DFT results

tetragonal cesium palladium hydride Cs2PdH2 (No. 139), neutral Pd-site vacancy, 25-atom cell, chemical potentials of the pure elements; MACE-MPA-0 (machine-learned potential); E_form 0.77 eV
orthorhombic Pb5SSe2Te2 (No. 44); DFT (LDA) (remark: doubtful: it includes the strain energy of another functional's geometry); E_form -0.49 eV per atom
hexagonal La-Co-Al-Sn compound La3CoAl3Sn2 (No. 189), (10-10) face, 12.8-Å-thick slab; DFT-HSE06; average DOS within approximately ±0.2 eV of the Fermi level 0.446 states/eV per atom
triclinic BiTeO4 (No. 1), As substitutional on Bi (site 3 of 3), 1 of 8 replaced; PET-OMat-S (machine-learned potential) (remark: doubtful: the cell isn't fully relaxed); substitution energy E_sub 0.50 eV
tetragonal NiCsC2N2Br (No. 139); DFT-r2SCAN; E_form -0.49 eV per atom
red lead (Pb3O4), Ir substitutional on Pb (6-fold site), 1 of 12 replaced; DFT-r2SCAN; net magnetic moment of the simulation cell (spin only) 1 μB; largest on-site spin moment 0.525 μB
orthorhombic V-Co compound V5Co (No. 65), (010) face, 12.2-Å-thick slab; DFT-HSE06; work function φ 4.95 eV
C40 NbGe2; PET-MAD-S 1.6 (machine-learned potential); E_form -0.33 eV per atom [experiment: formation enthalpy = -20.8 kcal/mol (298 K)]
monoclinic francium rubidium copper telluride FrRbCu2Te2 (No. 8), (010) face, 4.3-Å-thick slab; r2SCAN+rVV10; ionization potential 4.19 eV
YAu6Al (C2/m); SG4; average DOS within approximately ±0.2 eV of the Fermi level 0.298 states/eV per atom
zircon-type ScVO4 (I41/amd), Cu substituting for V, 1 in 8; revPBE0; calculated max. energy gap near EF 2.627 eV; calculated energy gap between occupied and unoccupied states 2.468 eV [experiment: undoped ScVO4 (I41/amd): optical gap = 3.49 eV (77 K, lowest band of the luminescence excitation spectrum)]
rhombohedral Zr-Ru-In compound Zr6RuIn (No. 148); DFT-HSE06 (remark: doubtful: it includes the strain energy of another functional's geometry); E_form -0.27 eV per atom